DFT results

PBE gives a 2D sheet of GeSc2Te4 (uniaxially strained by +0.8% along a shortest lattice vector) a calculated bandgap energy of 0.8 eV. PET-OMat-S (machine-learned potential) gives tetragonal barium strontium hafnium oxide BaSrHf2O6 [P4/mmm] (P4/mmm ordering, 33% unlike pairs) an average volume per atom of 14 Å3/atom. PET-MAD-S 1.6 (machine-learned potential) predicts that triclinic GaAl2BN4 [P1] (remark: doubtful: the cells may differ in a second way, such as a distortion that only some of them made, so their differences needn't come from the stated change) has an average volume per atom of 10 Å3/atom. r2SCAN+rVV10 gives trigonal W2SSeTe2 [P3m1] (at 1 GPa) a volumetric strain of -2.188 %. PBE+U predicts that monoclinic silver chromium fluoride AgCrF5 [P21/c] has a heat of formation of -2.3 eV atom⁻¹. MACE-MPA-0 (machine-learned potential) predicts that tetragonal HfNbGe2O8 [P-4m2] has an average volume per atom of 11 Å3/atom. PET-OMAD-S (machine-learned potential) predicts that Ca2InSb [Amm2] has a GH of 19.13 GPa, a Young's modulus (Voigt–Reuss–Hill average) of 49.08 GPa, a ν (Hill average) of 0.283, a longitudinal sound speed in the polycrystalline material of 3.744 km/s, a transverse sound velocity vt of the polycrystalline aggregate of 2.059 km/s and a Debye characteristic temperature from elastic data of 222.1 K. PBE predicts that a 2D sheet of chromium bromide CrBr3 has a min. optical phonon freq. at Γ (imag. as negative) of 63.80 cm⁻¹. rev-vdW-DF2 predicts that Pb2Si3C3Sn2 [P3m1] has a heat of formation of 0.4 eV atom⁻¹. r2SCAN+rVV10 predicts that monoclinic Sn2Ge2SSe3 [Pm] (+0.75% shear deformation between [001] and [100]) has a harmonic mean of the directional hole effective masses of 0.428 m0, a strain energy per atom of 0.093 meV/atom and a τ of 0.155 GPa. WC gives NaNbO3 [Pnma] a calculated direct band gap of 2.049 eV. As measured, NaNbO3 (Pbcm) has a smallest direct gap of 4.45 eV (295 K, spectroscopic ellipsometry). LDA predicts that Heusler MnFe2Al (+2.4% uniaxial strain parallel to [110]) (remark: not the ground state) has an average Fermi velocity of 1.062 10⁵ m/s and a maximum site-projected spin moment of 2.050 μ_B. r2SCAN+D3(BJ) gives tetragonal lithium indium oxide LiInO2 [P4/nmm] (-1.5% biaxial strain parallel to (001)) a calculated direct band gap of 1.630 eV. PBEsol gives YZn5 [P6/mmm] an average volume per atom of 16 Å3/atom. Experiment gives it a volume of 17.00 Å³/atom (diffraction). PBE predicts that Pt2PdNiGe4 [Pm] (at 1.5 GPa) has an average volume per atom of 16 Å3/atom. r2SCAN gives monoclinic Mg2Cd2SeTe3 [Cm] (+1.6% uniaxial strain parallel to [001]) a calculated bandgap energy of 1.7 eV. MACE-MPA-0 (machine-learned potential) gives hexagonal Sb2InP3 [P-6m2] a single-crystal elastic constant C11 of 54.28 GPa, a single-crystal elastic constant C12 of 59.71 GPa, a single-crystal elastic constant C13 of 24.32 GPa, a single-crystal elastic constant C33 of 86.16 GPa and a single-crystal elastic constant C44 of 18.57 GPa. PET-OMat-S (machine-learned potential) predicts that trigonal InAl2Sb2As [P3m1] has a single-crystal elastic constant C44 of 24.65 GPa, a ν (Hill average) of 0.271, a Vickers hardness HV from an empirical formula of 3.926 GPa, a longitudinal sound speed in the polycrystalline material of 4.277 km/s, a transverse sound velocity vt of the polycrystalline aggregate of 2.399 km/s and a Debye characteristic temperature from elastic data of 256.2 K. r2SCAN predicts that AuScF4 [R-3m] (remark: doubtful) has a harmonic mean of the directional hole effective masses of 4.608 m0. LDA gives hexagonal sodium scandium fluoride NaScF4 [P-6] (-1% biaxial strain parallel to (11-20)) (remark: doubtful) an electron effective mass m* of 6.65 m0. PBE predicts that cubic potassium copper hydride KCuH3 [Pm-3m] has an average volume per atom of 10 Å3/atom. vdW-DF-C09 gives LiNbO3-type FeTiO3 a magnetization M of 0.0 Bohr magnetons per atom. PBE gives orthorhombic gallium aluminum phosphide GaAl2P3 [Cmc21] (Cmc21 ordering, 33% unlike pairs) a crystallographic density Dx of 2.874 g/cm³, an average nearest-neighbor distance of 2.380 Å, a lattice parameter a of 3.887 Å, a cell length b of 20.17 Å and a cell length c of 6.385 Å. PBE predicts that tetragonal In3O4Br [P4/mmm] has a heat of formation of -1.2 eV atom⁻¹. Stillinger-Weber (force field) predicts that monoclinic ordered Cd0.75Zn0.25Se [Cm] (remark: without LO-TO splitting) has a maximum zone-center phonon frequency (no LO-TO splitting) of 308 cm⁻¹. WC predicts that monoclinic TaWGe2Si2 [Cm] has a D(EF) of 0.247 states/eV per atom. PBEsol gives Sn4Ge2SeTe5 [P3m1] (+3% biaxial strain in the (0001) plane) a strain energy per atom of 11.52 meV/atom and a mean in-plane stress (negative in compression) of 2.101 GPa. PBEsol predicts that a sheet of LiBr (+3.2% biaxial strain in its plane) has an average nearest-neighbor distance of 2.582 Å, a thickness between the outermost atoms of 2.998 Å, a distance from lithium to the closest atom in its first coordination shell of 2.582 Å and a maximum first-shell Li–neighbour separation r_max of 2.584 Å. WC predicts that anti-CdCl2-type Cs2O has a calculated direct band gap of 1.470 eV. When it is measured, the smallest direct gap is 2.2 eV (powder, 4.2 K, optical absorption). PBEsol gives CuAu-ordered CuInS2 [P-4m2] (at 2 GPa) an average volume per atom of 20 Å3/atom. As measured, CuInS2 (I-42d) at ambient pressure has a volume of 21.22 Å³/atom (diffraction). PBE gives monoclinic copper indium aluminum oxide Cu3In2AlO6 [C2/m] (+2% biaxial strain parallel to (001)) (remark: doubtful) a harmonic mean of the directional hole effective masses of 1.615 m0. PBE gives hexagonal ordered Ga0.5Al0.5N [P-6m2] an electron effective mass m* of 0.20 m0.